Computed values

* AgZn2I5 (P1), at 4.5 GPa: r2SCAN lowest q = 0 optical phonon frequency ν_opt (minus sign if imaginary) 31.24 cm-1, mean clamped-ion dielectric constant 5.313, long-wavelength refractive index n_∞ averaged over polarisation directions 2.305
* Cd2SnZn2Te5 (Imm2): r2SCAN lowest q = 0 optical phonon frequency ν_opt (minus sign if imaginary) 21.99 cm-1, mean clamped-ion dielectric constant 8.637, long-wavelength refractive index n_∞ averaged over polarisation directions 2.939
* wurtzite InP (P63mc), +1.5% uniaxial strain along [1-100]: r2SCAN lowest q = 0 optical phonon frequency ν_opt (minus sign if imaginary) 54.06 cm-1, κ_l,avg (300 K) 69.93 W m⁻¹ K⁻¹, in-plane (⊥ c) lattice thermal conductivity at 300 K 70.87 W m⁻¹ K⁻¹, c-axis phonon thermal conductivity κ_ph at T = 300 K 68.06 W m⁻¹ K⁻¹, orientation-averaged phonon thermal conductivity at 300 K for isotopically pure material 70.51 W m⁻¹ K⁻¹; vs measured: unstrained InP (F-43m): thermal conductivity = 68 W/(m K) (300 K, handbook value); unstrained InP (cubic, F-43m): thermal conductivity = 70 W/(m K)
* MoNb4N5 (P-6m2): PET-MAD-S 1.6 (machine-learned potential) lowest q = 0 optical phonon frequency ν_opt (minus sign if imaginary) 98.04 cm-1
* CuAl2Si (P63/mmc): r2SCAN (remark: doubtful) lowest q = 0 optical phonon frequency ν_opt (minus sign if imaginary) -92.03 cm-1
* Ba2La2InGa3Al4 (I4mm), on the lattice of Ba2Sr2InGa3Al4: PBEsol lowest q = 0 optical phonon frequency ν_opt (minus sign if imaginary) 58.55 cm-1
* Hg3GeSe4 (C2): optPBE-vdW (remark: doubtful: it relaxed to a cell whose proportions differ from the given one's by over 8%) lowest q = 0 optical phonon frequency ν_opt (minus sign if imaginary) 22.90 cm-1
* Ge2N2S (I4/mmm): SG4 lowest q = 0 optical phonon frequency ν_opt (minus sign if imaginary) -204.8 cm-1
* Ti2RuPdGa2 (P-6m2), at 12 GPa: MACE-MPA-0 (machine-learned potential) lowest q = 0 optical phonon frequency ν_opt (minus sign if imaginary) -90.22 cm-1
* RhInBr6 (C2): r²SCAN+D3(BJ) lowest q = 0 optical phonon frequency ν_opt (minus sign if imaginary) 59.32 cm-1
* tetragonal SrHfO3 (I4/mcm), +3% biaxial strain in the (001) plane, other dimensions held: PBEsol lowest q = 0 optical phonon frequency ν_opt (minus sign if imaginary) -96.68 cm-1, mean clamped-ion dielectric constant 4.468, long-wavelength refractive index n_∞ averaged over polarisation directions 2.114, linear birefringence (e-ray index minus o-ray index) 0.030
* 1T-NbSe2 (P-3m1), +0.75% uniaxial strain along [1-100]: HSE06+D3(BJ) lowest q = 0 optical phonon frequency ν_opt (minus sign if imaginary) 159.7 cm-1
* HfMoSi2C4 (P3m1), -2% biaxial strain in the (0001) plane: SevenNet-l3i5 (machine-learned potential) lowest q = 0 optical phonon frequency ν_opt (minus sign if imaginary) 51.44 cm-1
* WPd2 (Immm), +1% biaxial strain in the (001) plane: PBEsol lowest q = 0 optical phonon frequency ν_opt (minus sign if imaginary) 115.3 cm-1
* InGaPSb (P3m1), -1% biaxial strain in the (0001) plane: PBEsol lowest q = 0 optical phonon frequency ν_opt (minus sign if imaginary) 32.89 cm-1
* Ti2InAlC (P4/mmm): PET-OMAD-S (machine-learned potential) lowest q = 0 optical phonon frequency ν_opt (minus sign if imaginary) 161.9 cm-1